First-principles data

Within PET-MAD-S 1.6 (machine-learned potential), tetragonal YSc2InN (P4/mmm, #123) (remark: without LO-TO splitting) is found to have a highest-frequency Γ mode without LO–TO splitting of 431 cm^-1.

TlSnCl3 (R-3) was studied in r²SCAN+rVV10 (remark: without LO-TO splitting), where its highest-frequency Γ mode without LO–TO splitting equals 256 cm^-1.

Within r2SCAN meta-GGA, orthorhombic ordered Hg0.2Mg0.8Se0.8Te0.2 (Imm2, #44) (remark: without LO-TO splitting) is found to have a highest-frequency Γ mode without LO–TO splitting of 313 cm^-1.

tetragonal NbBiO5 (P4/n, #85) was studied in PET-OMat-S (machine-learned potential) (remark: without LO-TO splitting), where its highest-frequency Γ mode without LO–TO splitting equals 743 cm^-1.

Within GFN1-xTB (tight binding), rhombohedral Ga3AlBP5 (R3m, #160) (remark: without LO-TO splitting) is found to have a highest-frequency Γ mode without LO–TO splitting of 650 cm^-1.

Cs2BaCaZnSe4 (Cm) (+2% biaxial strain in the (010) plane) was studied in DFT (PBEsol) (remark: without LO-TO splitting), where its highest-frequency Γ mode without LO–TO splitting equals 255 cm^-1.

Within r²SCAN+D3(BJ), monoclinic Sn3S2Se4 (Cm, #8) (+1% biaxial strain parallel to (001)) (remark: without LO-TO splitting) is found to have a highest-frequency Γ mode without LO–TO splitting of 305 cm^-1.

Within DFT (PBEsol), hexagonal NiSn (P6_3/mmc, #194) (ε = +1.5% along [0001], all other strain components zero) (remark: without LO-TO splitting) is found to have a highest-frequency Γ mode without LO–TO splitting of 246 cm^-1.

Hf6Nb2VIn3 (Cmmm) was studied in PET-OMat-S (machine-learned potential) (remark: without LO-TO splitting), where its highest-frequency Γ mode without LO–TO splitting equals 180 cm^-1.

cubic MgLu3O (Pm-3m, #221) (+3% biaxial strain parallel to (111)) was studied in PET-OMAD-S (machine-learned potential) (remark: without LO-TO splitting), where its highest-frequency Γ mode without LO–TO splitting equals 320 cm^-1.

Within r2SCAN meta-GGA, trigonal WHfTiO6 (P312, #149) (remark: without LO-TO splitting) is found to have a highest-frequency Γ mode without LO–TO splitting of 651 cm^-1.

orthorhombic PbZrO3 (Ima2, #46) was studied in DFT (PBEsol) (remark: without LO-TO splitting), where its highest-frequency Γ mode without LO–TO splitting equals 739 cm^-1.

Within DFT (PBEsol), hexagonal MnGe (P6/mmm, #191) (remark: without LO-TO splitting) is found to have a highest-frequency Γ mode without LO–TO splitting of 327 cm^-1.

Within DFT (PBEsol), Sc3Pt2Au (P4/mmm) (remark: without LO-TO splitting) is found to have a highest-frequency Γ mode without LO–TO splitting of 254 cm^-1.

rhombohedral ordered MgS0.2Se0.2Te0.6 (R3m, #160) was studied in r2SCAN meta-GGA (remark: without LO-TO splitting), where its highest-frequency Γ mode without LO–TO splitting equals 370 cm^-1.

Within rVV10, rhombohedral GeSe (R-3m, #166) (under +3.6% shear between [1-100] and [11-20]) (remark: without LO-TO splitting) is found to have a highest-frequency Γ mode without LO–TO splitting of 240 cm^-1. In the lab, unstrained GeSe (gamma, hexagonal layered, P63mc) shows a highest zone-centre phonon of 269 cm⁻¹ (Raman spectroscopy).